First-principles data

compound & symmetry & case & functional & remark & result & measured \\
\hline
Tl3SbS3 & R3m & neutral S-on-Sb antisite, 28-atom cell & DFT (PBEsol) & - & computed largest energy gap near the Fermi level 0.806 eV; computed energy of the lowest unoccupied state relative to the highest occupied state 0.000 eV & undoped Tl3SbS3 (R3m): band gap 1.8 eV \\
ordered WSe0.25S1.75 & R3m & nanosheet, 2-layer slab & HSE06@PBE & doubtful & E_vac − E_CBM 3.65 eV & - \\
TiWC2 & R-3m & - & DFT (PBEsol) & - & electronic density of states near the Fermi level (within about 0.4 eV) 0.328 states/eV per atom & - \\
ordered Hf0.5Ti0.5N & P4/mmm & substitutional O impurity at the N site (next to 2 Hf and 4 Ti), on 1 of 16 sublattice sites & DFT (PBE) & - & electronic density of states near the Fermi level (within about 0.4 eV) 0.386 states/eV per atom & - \\
InAlPAs & P3m1 & (11-20) facet, 8.2 Å slab & HSE06@PBE & - & computed direct band gap 2.213 eV & - \\
ordered Cd0.5Zn0.5Te & P1 & substitutional Al impurity at the Zn site (site 2 of 2), on 1 of 8 sublattice sites & r²SCAN+rVV10 & doubtful: it includes the strain energy of another functional's geometry & ΔE_sub 1.26 eV & - \\
hcp nickel & P6_3/mmc & (0001) facet, 8.2 Å slab & DFT-LDA & - & work function 5.54 eV & Ni (Fm-3m): work function 4.96 eV (average value) \\
Sr2ScRuO6 & R-3 & - & DFT (PBE) & - & magnetic moment per atom 0.30 Bohr magnetons per atom & - \\
hexagonal close-packed rhodium metal & - & - & DFT-LDA & doubtful & mean magnitude of the group velocity on the Fermi surface 3.898 10⁵ m/s & - \\
Fe3Pt3Sb2As & P-6 & - & DFT (PBE) & - & mass density 12.04 g/cm^3; average nearest-neighbor distance 2.624 Å; a 7.558 Å; c-axis lattice parameter 2.987 Å; average distance from As to its 11 nearest neighbors 2.748 Å; average distance from Sb to its 11 nearest neighbors 2.840 Å & - \\
MnFeGaBi & Pmn2_1 & (100) facet, 4.1 Å slab & MACE-MPA-0 (machine-learned potential) & - & surface energy σ 0.66 J m-2 & - \\
dhcp cobalt & - & (0001) facet, 6.0 Å slab & DFT (PBEsol) & - & work function 5.15 eV & Co (hcp, P63/mmc): work function 5.1 eV ((0001) face, 300 K, photoemission) \\